Simulation summary

vdW-DF-C09 gives FeCoPtNi [P2/m] (+2% biaxial strain in the (100) plane) a magnetic moment of 1.36 μ_B/atom. In experiments on unstrained Fe0.25Co0.25Ni0.25Pt0.25 (alloy, Fm-3m), the saturation moment per atom is 1.456 μB (50 K, isothermal magnetization curve).
r2SCAN predicts that Fe$_{3}$Co$_{3}$Ni [Fmm2] has a magnetic moment of 2.10 μ_B/atom.
HSE12s gives LaCuSb2O7Cl [P4/mmm] a magnetic moment of 0.08 μ_B/atom.
rVV10 predicts that C$_{10}$H$_{10}$FeN$_{4}$O$_{10}$ [P$\bar{1}$] (at 3 GPa) has a magnetic moment of 0.11 μ_B/atom.
PBEsol gives ZnMn$_{2}$SnO$_{6}$ [R3] (spins alternating (0001) planes) a magnetic moment of 0.20 μ_B/atom.
r2SCAN gives Mn$_{4}$FeIr$_{3}$ [I4/mmm] a magnetic moment of 1.88 μ_B/atom.
PBEsol gives Fe2Pt5Ni3 [C2/m] a magnetic moment of 0.95 μ_B/atom.
rev-vdW-DF2 predicts that WV$_{2}$S$_{2}$Se$_{4}$ [P3m1] (spins alternating (11-20) planes) has a magnetic moment of 0.00 μ_B/atom.
PBEsol+SOC gives Sr$_{2}$VO$_{3}$ [C2/m] a magnetic moment of 0.00 μ_B/atom.
WC gives B2 NiMn [Pm$\bar{3}$m] (+1% uniaxial strain along [001]) a magnetic moment of 2.14 μ_B/atom.
optB86b-vdW predicts that UIr$_{2}$Ge$_{2}$ [I4/mmm] (+3% biaxial strain in the (001) plane, other dimensions held) (remark: not the ground state) has a magnetic moment of 0.47 μ_B/atom.
AM05 gives HgCrF6 [R-3] a magnetic moment of 0.25 μ_B/atom.
vdW-DF-cx+U predicts that CoInAlSe$_{4}$ [I$\bar{4}$] has a magnetic moment of 0.43 μ_B/atom.
N12 predicts that IrCo6Pt5 [Cmmm] has a magnetic moment of 1.09 μ_B/atom.
PBEsol predicts that MnCu$_{4}$S$_{5}$ [I$\bar{4}$] (-1% biaxial strain in the (001) plane) (remark: doubtful: the smearing may have much effect on the result) has a magnetic moment of 0.10 μ_B/atom.
HSE06 predicts that Cs$_{2}$CrClBr$_{5}$ [I4mm] (+2.4% biaxial strain in the (001) plane) has a magnetic moment of 0.22 μ_B/atom.